Calculated properties

* cubic Mg3P2 (trimagnesium diphosphide) (Pn-3m): r²SCAN density 2.093 g/cm³, mean distance to the nearest neighbour 2.590 Å, lattice constant a 5.982 Å, mean distance from the P site to its 6 nearest neighbours 2.590 Å; vs experiment: a = 5.92 Å (diffraction); Mg3P2 (Ia-3): density 2.055 g/cm³
* trigonal Ta4NbMoC2N4 (P3m1): MACE-MPA-0 (machine-learned potential) bulk modulus 339 GPa
* LiIn (P4/mmm): PBEsol computed band gap 0.00 eV
* beta-bismuth(I) iodide, +1% uniaxial strain along [100]: HSE06@PBE computed band gap 0.97 eV; vs experiment: BiI (C2/m): band gap 0.12 eV (at 316 K, by angle-resolved photoemission, on a single crystal)
* trigonal Zn4SSe2Te (P3m1), +1.6% biaxial strain in the (0001) plane: r²SCAN strain normal to the (0001) plane -0.872 %
* hexagonal TiSiO4 (titanium orthosilicate) (P6_3mc), +0.5% biaxial strain in the (0001) plane: PBE volume 21.1 Å³/atom
* NbTaC2 (P4/mmm): TPSS computed band gap 0.00 eV
* NdAlSi (I41md), +3% biaxial strain in the (001) plane, other dimensions held: PBE computed band gap 0.00 eV